1. tetragonal Ru₃Al₅ (space group I4mm): LAK density of electronic states g(E) within roughly 0.2 eV on either side of the Fermi level 0.319 states/eV per atom
2. B1 ZnO, +1.5% uniaxial strain along [001]: GW (G0W0@HSE06) computed direct gap Eg,dir 4.268 eV [lab value: unstrained ZnO (P63mc): band gap = 3.37 eV (300 K)]
3. monoclinic Sr₄HfPbO₈ (space group P2/m), +2.25% shear strain between [001] and [010]: evGW0@PBEsol computed band gap 3.3 eV
4. tetragonal W₄PdSi₅ (space group P4/mmm): PBEsol E_form -0.1 eV atom⁻¹
5. trigonal TaHfS₃Se (space group P3m1): MS2 (remark: doubtful: it includes the strain energy of another functional's geometry) E_form -1.3 eV atom⁻¹
6. monoclinic Cu₂PbSTeSe (space group P2₁): LDA cell volume per atom 24 Å³/atom
7. cubic ordered BaZr₀.₅Ti₀.₅O₃ (space group Fm-3m): HSE06 computed band gap 3.9 eV [lab value: BaZr0.5Ti0.5O3 (alloy, Pm-3m): band gap = 3.3 eV (diffuse reflectance)]
8. YMgAl (space group Imma), on the lattice of CaMgAl: PBEsol bulk resistivity at room temperature 37 μΩ cm